Computed values

lanthanum nickel germanide LaNiGe3 (space group I4mm), antimony atom occupying a germanium lattice site (SbGe) (5-fold site), substituted fraction x = 1/15
functional: optB86b-vdW
remark: doubtful: it includes the strain energy of another functional's geometry
substitution energy: 0.63 eV

CsRbMgI4 (space group I4mm)
functional: HSE06
calculated band gap: 3.57 eV

Pb2MgSSe2 (space group Imm2), (100) slab, slab thickness = 6.1 Å
functional: r²SCAN
remark: doubtful: the gap is so narrow that the bands may be crossed or inverted
calculated smallest direct gap: 0.120 eV

intermetallic IrCo2Ga (space group F-43m)
functional: r²SCAN
volume: 12.5 Å³/atom

ordered PdIn0.75Al0.25 (space group P4/mmm), (110) slab, slab thickness = 4.4 Å
functional: r²SCAN
remark: doubtful
density of states within about 0.2 eV of the Fermi level: 0.429 states/eV per atom

intermetallic FeBi2 (space group I4/mcm), (101) slab, slab thickness = 8.7 Å
functional: PBEsol
remark: doubtful: the result may have an error that comes from the set-up or the analysis
largest spin moment on one atom: 2.510 μB

orthorhombic NiSi (space group Pnma)
functional: r²SCAN
lattice constant a: 5.140 Å
lattice constant b: 3.315 Å
lattice constant c: 5.588 Å
density: 6.054 g/cm³
mean distance to the nearest neighbour: 2.265 Å
mean distance from Ni to its 10 nearest neighbours: 2.470 Å
lab value: a = 5.173, b = 3.338, c = 5.605 Å (diffraction, on the paper's own axes), density 5.86 g/cm³ (B31 (MnP type))

intermetallic Ta2CoAl3 (space group P63/mmc)
functional: PBEsol
elastic constant C33: 337.3 GPa
elastic constant C44: 126.0 GPa
Poisson's ratio (Hill average): 0.233
longitudinal speed of sound in a polycrystal: 5.958 km/s
transverse speed of sound in a polycrystal: 3.516 km/s
elastic Debye temperature: 477.1 K

rhombohedral NiLaO3
functional: PBEsol
density of states within about 0.4 eV of the Fermi level: 0.390 states/eV per atom
spin polarisation near the Fermi level: -11.41 %
largest spin moment on one atom: 0.202 μB

Sn2Ge6Se6TeS (space group Imm2)
functional: r²SCAN
hole mass (harmonic mean over directions): 0.259 m_e

iron cobalt boride FeCo2B, slab cut parallel to the (010) plane, thickness ~10 Å, Pd replacing the outermost Co atoms
functional: LDA
work function: 4.84 eV

Ag2H2F5 (space group Immm), (100) slab, slab thickness = 7.1 Å
functional: PBEsol
ionization energy: 7.16 eV

intermetallic PdPt3Cu2Al2 (space group Fmm2)
functional: HSE06
bulk modulus: 195 GPa

C54 TiGe2 (space group Fddd), (110) surface, 4.3 Å film
functional: HSE06
calculated band gap: 0.00 eV
lab value: bulk TiGe2 (Fddd): band gap 0 eV (metallic, no gap)

SrS3, (100) film, about 13 Å thick, with Se for the outermost S
functional: r²SCAN
calculated band gap: 1.62 eV

titanium nickel germanide Ti4NiGe3 (space group I4/mcm), (101) slab, slab thickness = 11.0 Å
functional: PBEsol
surface energy: 1.92 J/m2

molybdenum platinum germanide MoPt2Ge3 (space group Pmc21), (010) slab, slab thickness = 9.3 Å
functional: r²SCAN
work function: 4.27 eV

scandium sulfide Sc2S3 (space group R-3), neutral scandium monovacancy (VSc) (site 1 of 3), 30-atom supercell, S-rich conditions
functional: PBEsol
formation energy: 3.29 eV

intermetallic SrMgGa (space group Pnma)
functional: HSE06
calculated band gap: 0.00 eV

intermetallic Pt4Ni5 (space group C2/m), (110) slab, slab thickness = 13.3 Å
functional: HSE06
work function: 4.63 eV

Ta4Mo, (001) film, about 8 Å thick ({100} on the underlying cubic axes), with V for the outermost Ta
functional: rVV10
work function: 3.88 eV

cubic NbBaO3, zirconium atom occupying a niobium lattice site (ZrNb), substituted fraction x = 1/8
functional: vdW-DF
density of states within about 0.4 eV of the Fermi level: 0.274 states/eV per atom

intermetallic Rh2ZnIn2 (space group P4/mbm), (100) slab, slab thickness = 6.5 Å
functional: r²SCAN
surface energy: 1.78 J/m2

barium copper oxide BaCu2O2 (space group I41/amd), gold atom occupying a copper lattice site (AuCu), substituted fraction x = 1/12
functional: r2SCAN+rVV10
calculated widest gap near the Fermi level: 1.566 eV
calculated gap between filled and empty levels: 1.566 eV

zinc telluride ZnTe (space group P6422), beryllium atom occupying a zinc lattice site (BeZn), substituted fraction x = 1/12
functional: HSE06
calculated widest gap near the Fermi level: 1.408 eV
calculated gap between filled and empty levels: 1.408 eV
lab value: undoped ZnTe (sphalerite, F-43m): band gap 2.25 eV (at Γ)

β-TeO3, ruthenium atom occupying a tellurium lattice site (RuTe), substituted fraction x = 1/8
functional: mBJ
calculated gap between filled and empty levels: 0.647 eV

scandium bromide ScBr3, 2D slab
functional: HSE06
electron affinity: 3.65 eV

SrCuCrAs2 (space group I-4m2), (100) surface, 8.0 Å film
functional: HSE06
work function: 4.20 eV

hafnium tin zinc nitride HfSnZnN (space group Cmcm)
functional: HSE06
volume: 18.9 Å³/atom

manganese chromium aluminum selenide Mn2Cr3AlSe8 (space group R-3m)
functional: LDA
largest spin moment on one atom: 4.099 μB

GaAlGeO5 (space group Cmc21)
functional: r²SCAN
calculated band gap: 4.19 eV

iron aluminum silicide Fe3AlSi2 (space group P4/mmm), cobalt atom occupying an iron lattice site (CoFe) (next to 4 Al, 6 Fe and 4 Si), substituted fraction x = 1/12
functional: PBEsol
density of states within about 0.4 eV of the Fermi level: 0.522 states/eV per atom